Calculated properties

Formula	Space group	Case	Method	Remark	Calculated band gap [eV]	experiment
Cu2InGaSe3S	P1	-	LDA	doubtful: the gap is so narrow that the bands may be crossed or inverted	0.1	-
Cs2K3NaH4F2	C2	(001) plane strained biaxially by +1%	DD-PBE0	-	6.1	-
CdBe4S2Se3	Imm2	uniaxial [010] strain of +1.5%	SCAN+rVV10	-	2.6	-
Sn2O3	R-3	-	B3LYP+SOC	-	3.8	-
Ge2P2Te5	P-3m1	-	LDA	doubtful: the gap is so narrow that the bands may be crossed or inverted	0.1	-
CuGa3Sb2Te2	P-4m2	-	WC	-	0.0	-
Pb4SnS5	C2/m	-	PBE0-1/3+SOC	doubtful: differences from other cells or methods may come from unequal k-meshes, smearings or other settings	1.0	Pb0.8Sn0.2S (alloy, Pnma): band gap 1.22 eV (295 K, diffuse reflectance)
GeNb3C3Sn	Pmm2	+1.5% biaxial strain in the (001) plane	r2SCAN+SOC	-	0.0	-
Ti2AlN	P63/mmc	-0.5% biaxial strain in the (0001) plane	LDA	-	0.0	unstrained Ti2AlN (MAX phase, P63/mmc): band gap 0 eV (a metal, no gap)
TaZr2W3C3	P3m1	-	HSEsol	-	0.0	-
Rb2Cu2SSe	Amm2	-	HISS	-	3.1	-
LiAlI4	I-4	(100) plane strained biaxially by -1.5%	Hartree-Fock+SOC	-	10.5	-
rhombohedral LiNbO3	R3c	-	HSE06@PBE	-	5.4	band gap 4.2 eV (trigonal, single crystal)
CaAg4P2	Cmmm	(001) plane strained biaxially by -0.8%	HSE06	-	0.0	-
Pt5AlGe	P4/mmm	-	LDA (VWN)	-	0.0	-
Cu2AsTe	P-6m2	keeping the Pd2AsTe lattice	HSE06	-	0.0	-